Computed values

According to r²SCAN+rVV10 with independent particles and HSE06's gap, at long wavelengths, K3Cu3Sb2 (space group R-3m) has a long-wavelength birefringence in the independent-particle approximation of 0.049 and an index of refraction n(λ → ∞) at the independent-particle level of 2.82.
At the r²SCAN+rVV10 level, Pb2P2S6 (space group P21/c) shows a static ε_r of 36.
According to a learned potential, harmonic, on a structure that the potential relaxed and DFT didn't, CsK3Te2 (space group Cmcm) (element: Cs) has a lowest Γ-point optical phonon frequency from a machine-learned potential (negative if imaginary) of -46 cm-1, a highest Γ-point phonon frequency without LO-TO splitting (machine-learning potential) of 170 cm-1, a minimum phonon frequency over cell-doubling q-points with a machine-learned interatomic potential (negative values denote imaginary frequencies) of -46 cm-1, a frequency of the most unstable phonon mode with a machine-learned interatomic potential (negative, or 0 if all modes are stable) of -46 cm-1 and a MLIP maximum phonon frequency of 175 cm-1.
At the r2SCAN level, CsCd2As2H (space group I4mm) shows a V/N of 26 Å³ per atom.
At the r2SCAN level, ZrGeTe3Se (space group P21/m) shows an effective electron mass m_n* in the direction of lowest mass of 0.17 m_0, an electron effective mass in the heaviest direction of 1.57 m_0, a m*_DOS,e of 0.35 m_0, a splitting between the lowest and next conduction bands at the conduction band minimum of 0.63 eV, a minimum CB to CB+1 separation ΔE_min around the CBM of 0.52 eV and a magnitude of the exchange splitting of the conduction band edge of 0.00 eV.
According to DD-RSH-CAM with spin-orbit coupling, PbGa2Br4 (space group Cmmm) has a calculated electronic band gap of 1.9 eV.
At the PBEsol level, AuNbS2 (space group P63/mmc) shows a net magnetic moment μ of 0.0 μB/atom.
According to r2SCAN, layered perovskite KSr2Nb3O10 has an integrated intensity of the strongest infrared band of 2830 km/mol per formula unit, a ΣI_IR/V (all modes) of 100.70 km/mol per Å³, a fraction of the total IR intensity in the strongest line of 12 % and a maximum phonon frequency ω_max at the Gamma point (no NAC) of 945 cm-1.
According to r2SCAN, NaTe2O6 (space group C2/m) has a V/N of 15 Å³ per atom.
At the time-dependent LDA level, AlSiS4 (space group I-4) shows a TDDFT principal electron energy-loss peak position of 19.3 eV.
According to r²SCAN+rVV10, TlRe3Se4Cl2 (space group P-1) has a V/N of 24 Å³ per atom.
At the HSE06 level, RbC2H (space group P4/nmm) shows a calculated electronic band gap of 6.0 eV.
At the r2SCAN level, double perovskite Ba2LuTaO6 shows a maximum phonon frequency ω_max at the Gamma point (no NAC) of 825 cm-1, a position of the strongest Raman peak between 120 and 400 cm⁻¹ of 388 cm-1, a differential Raman cross-section per unit volume of the most intense peak between 120 and 400 cm⁻¹ of 35.2 10⁻⁹ per cm and steradian, a total Raman scattering efficiency in the 120–400 cm⁻¹ range (excluding LO modes) of 35.2 10⁻⁹ per cm and steradian and a contribution of the strongest Raman mode between 120 and 400 cm⁻¹ to the total peak area above 50 cm⁻¹ (without longitudinal optical modes) of 20 %.
At the r²SCAN fit to orders level, Cr2SeS2 (space group C2/c) (transition: Curie) shows a Curie–Weiss temperature Θ_CW from exchange parameters fitted to magnetic orderings of 347 K, a spin-wave bandwidth (total-energy mapping method) of 104 meV and a spin-wave stiffness D from energy mapping of 168 meV Å².
At the PBEsol with the coupling to phonons level, Na2BaZn (space group P4mm) shows a linear specific heat coefficient of 3.48 mJ/(mol K²).
According to G0W0 with spin-orbit coupling, BeHI (space group Pna21) has a calculated electronic band gap of 5.8 eV.
At the a learned potential, harmonic, on a structure that the potential relaxed and DFT didn't level, BaN2 (space group I4/mmm) shows a lowest Γ-point optical phonon frequency from a machine-learned potential (negative if imaginary) of 233 cm-1, a highest Γ-point phonon frequency without LO-TO splitting (machine-learning potential) of 1523 cm-1, a minimum phonon frequency over cell-doubling q-points with a machine-learned interatomic potential (negative values denote imaginary frequencies) of 58 cm-1, a frequency of the most unstable phonon mode with a machine-learned interatomic potential (negative, or 0 if all modes are stable) of 0 cm-1, a MLIP maximum phonon frequency of 1523 cm-1 and an average phonon frequency from a machine-learning interatomic potential of 346 cm-1.
At the r2SCAN level, TaNbB4 (space group Immm) shows a current spin polarisation (positive for majority spin) of 0.0 %, an ω_p,min over all directions of 7.82 eV, a free-carrier plasma frequency along the direction where it is highest of 8.68 eV, a ρλ product of 6.7 10⁻¹⁶ Ω m², a ρ_0λ along the optimal transport axis of 6.1 10⁻¹⁶ Ω m² and a resistivity × electron MFP, worst axis of 7.2 10⁻¹⁶ Ω m².
According to r²SCAN+rVV10, Rb2PtCl2F4 (space group I4/mmm) has a V/N of 20 Å³ per atom.
According to r2SCAN, Ir5PtBe3 (space group I4mm) has a V/N of 12 Å³ per atom.
According to r2SCAN, BiPtS (space group P213) has a V/N of 21 Å³ per atom.
According to r2SCAN, Ti2SnC (space group P-6m2) has a net magnetic moment μ of 0.0 μB/atom.
At the an independent-particle absorption spectrum (r²SCAN+rVV10, shifted to HSE06's gap) level, RbNbB6O12 (space group R-3c) (gap: HSE06, wavelength: 196, thickness: 500) shows a calculated energy of the absorption threshold above the fundamental gap of 0.01 eV, an index of refraction at 196 nm of 2.64 and a Δn(196 nm) of 0.325.
At the r²SCAN+rVV10 level, BiTeCl (space group P63mc) shows an enthalpy of formation of -0.7 eV atom⁻¹. When it is measured, the formation enthalpy is -165 kJ/mol (give or take 0.023, at 298 K, from vapour pressures).
At the r²SCAN, of the electrons alone, at long wavelengths level, KPt2Se3 (space group R-3m) shows a n_max − n_min of 1.186 and a n of 3.020.
According to r2SCAN, Ni6Be5Si4 (space group P31m) has a net magnetic moment μ of 0.0 μB/atom.
At the r2SCAN level, Cs2RbLuF6 (space group Fm-3m) shows a V/N of 22 Å³ per atom.
According to r2SCAN, LiRu2Sn (space group Fm-3m) has a V/N of 15 Å³ per atom.
At the r2SCAN level, KBi2O2Cl3 (space group Cmcm) shows an enthalpy of formation of -1.6 eV atom⁻¹.
At the r²SCAN+rVV10 level, La2O2(SO4) (space group C2/c) shows a static ε_r of 14.
At the r²SCAN+rVV10 level, Sc3RhO6 (space group R-3) shows a V/N of 12 Å³ per atom.
At the HSE06 level, Cs2MgBeCl6 (space group Fm-3m) shows a V/N of 24 Å³ per atom.